First-principles data

PET-OMat-S (machine-learned potential) predicts that Mo2IrCu (Pmm2) has a formation energy of -0.05 eV per atom.

Experimentally, CaWO4 (I41/a) has a formation enthalpy of -1645.2 kJ/mol (single crystal, 298 K). DFT (r2SCAN) predicts that CaWO4 (I41/a) (remark: doubtful: it includes the strain energy of another functional's geometry) has a formation energy of -2.87 eV per atom.

Measurements on RhAl (Pm-3m) find a formation enthalpy of -212.7 kJ/mol, or -1.102 eV/atom (powder, direct synthesis calorimetry). DFT-PBEsol predicts that RhAl (rhodium aluminide) (No. 194) has a formation energy of -0.73 eV per atom.

PW91 gives MgLi₂ (No. 227) a formation energy of -0.01 eV per atom.

optB88-vdW predicts that Cs2SnBr4Cl2 (I4/mmm) has a formation energy of -1.67 eV per atom.

DFT (r2SCAN) predicts that chalcopyrite NaPN2 (I-42d) (remark: doubtful: it includes the strain energy of another functional's geometry) has a formation energy of -0.75 eV per atom.

DFT-PBEsol predicts that C11b TaNi₂ has a formation energy of -0.35 eV per atom.

DFT (r2SCAN) predicts that VZrC2 (R-3m) has a formation energy of -0.72 eV per atom.